DFT results

At the HSE06 level, Cd4SSe2Te [Amm2] shows a theoretical band gap E_g of 1.07 eV. At the r2SCAN0 level, triclinic NbBiO4 (+1% biaxial strain in the (010) plane) shows a theoretical band gap E_g of 4.90 eV. Experimentally, NbBiO4 (P-1) has an optical gap of 3.36 eV (at an unstated temperature, by diffuse reflectance, on a polycrystal). At the HSE06 level, Mo2ZnO4 [Fd-3m] (-1.5% uniaxial strain along [110]) shows a theoretical band gap E_g of 0.00 eV. At the r²SCAN level, beta-PbO2 (+1% biaxial strain in the (110) plane) shows a theoretical band gap E_g of 0.00 eV. As measured, unstrained PbO2 (β, P42/mnm) has an optical gap of 1.7 eV. At the PBEsol level, Ga3YB4O12 [R32] (at 16 GPa) shows a theoretical band gap E_g of 5.14 eV. According to rVV10, Mg3ZnN2O [P4/mmm] has a theoretical band gap E_g of 0.43 eV. At the HSE06 level, ScInN2 [R-3m] (on the lattice of YScN2) shows a theoretical band gap E_g of 2.50 eV. According to HSE06, Sn9Si7 [P3m1] has a theoretical band gap E_g of 0.00 eV. According to r²SCAN, NaLaAg2Cl6 [R3] (at 6 GPa) has a theoretical band gap E_g of 3.14 eV. According to PBEsol, SnAgCa4N2 [Amm2] (-1.2% uniaxial strain along [001]) has a theoretical band gap E_g of 0.00 eV. According to PBEsol, Rb3SiTe3 [C2/m] (on the lattice of K3SiTe3) has a theoretical band gap E_g of 1.79 eV. According to r2SCANh, BiSnSbTe4 [P21/m] has a theoretical band gap E_g of 0.88 eV. At the HSE06 level, Al5Ru6W [Cmmm] shows a theoretical band gap E_g of 0.00 eV. At the HSE06 level, Sn8S4SeTe3 [C2/m] (+2% uniaxial strain along [001]) shows a theoretical band gap E_g of 0.00 eV. At the PBEsol level, CuRhO3 [C2/m] (on the lattice of CoCuO3) shows a theoretical band gap E_g of 0.00 eV. According to r2SCAN+D3(BJ), Xe [Fm-3m] (at 8 GPa) has a theoretical band gap E_g of 6.26 eV. When Xe (solid, Fm-3m) at ambient pressure is measured, the band gap is 9.27 eV. At the ωB97X level, Li2RbTlTe2 [P4mm] (on the lattice of CsRbLi2Te2) shows a theoretical band gap E_g of 5.98 eV. According to HSE06, 6H hexagonal perovskite Ta2SrBa3O9 has a theoretical band gap E_g of 5.78 eV. According to B1WC, Ag2MgBaAs2O8 [P-3] has a theoretical band gap E_g of 3.24 eV. At the rVV10 level, C2H7N3O2 [P-1] shows a theoretical band gap E_g of 3.45 eV. According to HSE06, K2BaTa2O7 [I4/mmm] (on the lattice of K2SrTa2O7) has a theoretical band gap E_g of 3.61 eV. At the HSE06 level, Pb2Se3 [C2/c] (on the lattice of Pb2Te3) shows a theoretical band gap E_g of 1.20 eV. According to PBEsol, LaFe12 [I4/mmm] has a theoretical band gap E_g of 0.00 eV. At the PBEsol level, Ni7Co2Fe3 [C2] (+2% biaxial strain in the (001) plane) shows a theoretical band gap E_g of 0.00 eV.